formula & space group & case & lab value & method & remark & result \\
\hline
NaLiSn$_{2}$Br$_{6}$ & R3, No. 146 & Sb-for-Sn substitution (site 1 of 2), 1 in 6 & - & GGA-PBEsol & - & total magnetic moment per cell 1 Bohr magnetons; max. atomic spin moment m$_{s}$ 0.361 Bohr magnetons \\
MgZrRh & Pnma & (100) surface, 11.1 Å film & - & HSE & - & theoretical electronic band gap 0.00 eV \\
Y$_{4}$BiTe$_{3}$ & Cmmm, No. 65 & neutral Te on the Bi site, 32-atom cell & - & r²SCAN & - & mean density of states in a window of roughly ±0.4 eV centred on E$_{F}$ 0.535 states/eV per atom \\
Au$_{8}$Sn & I4/mmm, No. 139 & - & - & GGA-PBEsol & - & minimum optical phonon frequency ω$_{min}$ at the Γ point (imaginary modes negative) 45.41 cm⁻¹ \\
ordered AlP$_{0.2}$Sb$_{0.8}$ & R3m, No. 160 & Cd-for-Al substitution (site 1 of 5), 1 in 20 & - & r²SCAN & - & cell parameter a 4.270 Å; c lattice constant 52.75 Å; doped-site bond distance d$_{avg}$, averaged over the 4 nearest neighbours 2.699 Å; ΔV/V (per-atom volumes) 0.706 % \\
CaCuBi & P6$_{3}$mc, No. 186 & - & - & r²SCAN & doubtful: it relaxed to a cell whose proportions differ from the given one's by over 8% & theoretical electronic band gap 0.00 eV \\
Mg$_{4}$RhCu$_{3}$ & P4/mmm, No. 123 & - & - & r²SCAN & - & mean density of states in a window of roughly ±0.4 eV centred on E$_{F}$ 0.379 states/eV per atom \\
Ca$_{3}$N$_{2}$ & P-3m1, No. 164 & (11-20) facet, 7.7 Å film & - & HSEsol & - & ionization energy 3.18 eV \\
ZrS$_{2}$ & - & Se-for-S substitution in a sheet, 3.12% Se & - & r²SCAN & - & E$_{vac}$ − E$_{CBM}$ 5.24 eV \\
BaMg$_{2}$Ge$_{2}$ & - & (100)-oriented slab, about 9 Å thick, with Al for the outermost Mg & - & r²SCAN & - & mean density of states in a window of roughly ±0.2 eV centred on E$_{F}$ 0.382 states/eV per atom \\
Y$_{2}$PtIn & - & (110)-oriented slab, about 10 Å thick (on the ordered crystal's own axes), with Ga for the outermost In & - & HSE & - & theoretical electronic band gap 0.00 eV \\
KLiCu2Cl4 & I222 & (001) surface, 16.0 Å film & - & rev-vdW-DF2 & doubtful: the result may owe much to the strain of another method's geometry & E$_{vac}$ − E$_{CBM}$ 3.31 eV \\
Sc$_{5}$S$_{7}$ & C2/m, No. 12 & neutral S vacancy defect (site 4 of 4), 36-atom cell, Sc-rich & - & PET-OMAD-S (machine-learned potential) & - & E$_{f}$ 0.30 eV \\
Nb4NiInC2 & P-6m2 & neutral Nb interstitial, 32-atom cell & - & r2SCAN+rVV10 & - & mean density of states in a window of roughly ±0.4 eV centred on E$_{F}$ 0.502 states/eV per atom \\
HfNbPd & - & (100) film, about 8 Å thick (on the ordered crystal's own axes) & - & vdW-DF3-opt1 & - & mean density of states in a window of roughly ±0.2 eV centred on E$_{F}$ 0.854 states/eV per atom \\
Ni$_{6}$In$_{2}$C & P4/mmm, No. 123 & neutral N interstitial, 36-atom cell & - & MS1 & doubtful: the cell's symmetry or starting geometry may have kept it from a lower structure & mean density of states in a window of roughly ±0.4 eV centred on E$_{F}$ 0.608 states/eV per atom \\
LaAsS & Pnma & Te substituting for S, 1 in 8 & - & HISS & - & theoretical E$_{LUMO}$ − E$_{HOMO}$ 0.095 eV \\
BeHg$_{5}$Te$_{6}$ & Cm, No. 8 & (010) facet, 20.2 Å film & - & HSE & - & theoretical electronic band gap 0.99 eV \\
Ca$_{3}$MnNiO$_{6}$ & R-3c, No. 167 & neutral Ni vacancy defect, 44-atom cell & - & HSEsol & not the ground state & theoretical widest gap in the density of states around E$_{F}$ 3.096 eV; theoretical E$_{LUMO}$ − E$_{HOMO}$ 0.142 eV; total magnetic moment per cell 16 Bohr magnetons; max. atomic spin moment m$_{s}$ 2.696 Bohr magnetons \\
CaMgIn & P4/nmm & - & - & GGA-PBEsol & - & mean atomic volume 27.2 Å3/atom \\
NbFe$_{4}$B$_{2}$ & Cmmm, No. 65 & (100) facet, 5.0 Å film & - & HSE & doubtful: it includes the strain energy of another functional's geometry & surface energy -0.14 J m⁻² \\
Y3NiAl3Ge2 & P31m & neutral Y vacancy, 27-atom cell, from the pure elements & - & r2SCAN+SOC & - & E$_{f}$ 3.11 eV \\
Co5Ga6 & Immm & - & - & r²SCAN & - & formation energy -0.21 eV/atom \\
NiSi & Pmmn, No. 59 & - & - & SG4 & - & mean density of states in a window of roughly ±0.4 eV centred on E$_{F}$ 0.281 states/eV per atom \\
W$_{2}$Mo$_{3}$S$_{4}$Se$_{6}$ & Cm, No. 8 & - & - & HSE06+D3(BJ) & doubtful & electron effective mass m* 0.66 mₑ \\
Si$_{3}$C & Cmcm, No. 63 & (001) facet, 8.3 Å film & - & r2SCAN+rVV10 & - & theoretical electronic band gap 0.00 eV \\
In$_{3}$Ga$_{2}$As$_{3}$Sb$_{2}$ & F222, No. 22 & - & - & GAM & - & mean atomic volume 31.3 Å3/atom \\
EuH$_{2}$ & Pnma, No. 62 & (010) facet, 5.4 Å film & bulk EuH2 (Pnma): band gap 1.85 eV (optical absorption) & HSE & - & theoretical electronic band gap 1.28 eV \\
La$_{3}$CrAlS$_{7}$ & P6$_{3}$, No. 173 & - & - & N12 & doubtful: the moment doesn't fit the electron count, so bands are partly filled on this k-mesh & theoretical widest gap in the density of states around E$_{F}$ 0.326 eV; theoretical E$_{LUMO}$ − E$_{HOMO}$ 0.000 eV \\
Ti$_{2}$Al$_{3}$ & P4/m, No. 83 & - & - & PET-OMat-S (machine-learned potential) & - & G$_{H}$ 70.58 GPa; Young's modulus E in the Hill approximation 173.2 GPa; elastic modulus C$_{11}$ 183.1 GPa; elastic modulus C$_{12}$ 51.63 GPa; elastic modulus C$_{13}$ 82.22 GPa; elastic modulus C$_{33}$ 152.7 GPa \\
rhombohedral NdAl3B4O12 & - & - & - & r²SCAN & - & max. atomic spin moment m$_{s}$ 2.908 Bohr magnetons \\
ZrCuGa & P-6m2, No. 187 & (11-20) facet, 6.2 Å film & - & HSE & - & mean density of states in a window of roughly ±0.2 eV centred on E$_{F}$ 0.506 states/eV per atom \\